Calculated properties

formula  space group  system  functional  remark  result  lab value
B2 MgSc  Pm-3m  -  r2SCAN+rVV10  -  volume 23 Å^3/atom  -
Ag2CoSn  P4/nmm  -  PET-OMat-S (machine-learned potential)  without LO-TO splitting  maximum zone-center phonon frequency (no LO-TO splitting) 214 cm⁻¹  -
Cu2SnS3  Cc, #9  ε_[010] = -3.6%, uniaxial  GGA-PBEsol  -  unit-cell edge length a 6.695 Å; cell length b 11.01 Å; cell parameter along the c axis 6.728 Å; density 4.901 g/cm3; mean nearest-neighbour distance 2.286 Å; min. Sn–1NN distance 2.404 Å  Cu2SnS3 (Cc): a = 6.65, b = 11.53, c = 6.66 Å (powder, on the paper's own axes); unstrained Cu2SnS3 (monoclinic, Cc): density = 4.708 g/cm³ (X-ray density)
Ga7AlSb8  P3m1, #156  -  HSE06@PBE  -  calculated E_gap 0.7 eV  -
ScInO3  Pm-3m, #221  -  GGA-PBEsol  -  bulk elastic modulus 139 GPa  -
ScF3  P-3m1, #164  under 12 GPa pressure  GGA-PBEsol  -  volume 11 Å^3/atom  ScF3 (Pm-3m) at ambient pressure: volume = 16.15 Å³/atom (300 K, diffraction)
Y2Ni2BiSb  R3m, #160  (0001)-plane biaxial strain: +1.5%  PET-OMat-S (machine-learned potential)  -  volume 22 Å^3/atom  -
BaSrH4  P4/mmm, #123  -  GGA-PBEsol  -  min. optical phonon freq. at Γ (imag. as negative) 92.46 cm⁻¹  -
Cr2Au  I4/mmm, #139  with the lattice vectors of Cr2Tl  GGA-PBE  -  N(E) within ~0.2 eV of EF 1.330 states/eV per atom; mean Fermi speed 2.553 10⁵ m/s  -
GaN  -  freestanding sheet  GGA-PBEsol  -  average in-plane Young's modulus Y2D 107.2 N/m  -
PbGe2C  P3m1  -3% biaxial strain in the (0001) plane, other dimensions held  DFT-LDA  -  N(E) within ~0.2 eV of EF 0.434 states/eV per atom; mean Fermi speed 5.875 10⁵ m/s  -
Ir2CoNiSi4  Pm, #6  +5.4% shear, axes [001] and [010]  RPBE  doubtful  N(E) within ~0.2 eV of EF 0.254 states/eV per atom  -
hexagonal close-packed Re  -  -  GGA-PBEsol  -  N(E) within ~0.2 eV of EF 0.780 states/eV per atom  -
BAlP2  P-4m2, #115  -  rVV10  -  bulk elastic modulus 108 GPa  -
Ta3NbS8  Pmm2, #25  (010) plane strained biaxially by +1%, remaining dimensions unchanged  PBE+D3(BJ)  doubtful  N(E) within ~0.4 eV of EF 0.632 states/eV per atom  -
SrHfO3  Pnma  -  MACE-MPA-0 (machine-learned potential)  -  volume 14 Å^3/atom  -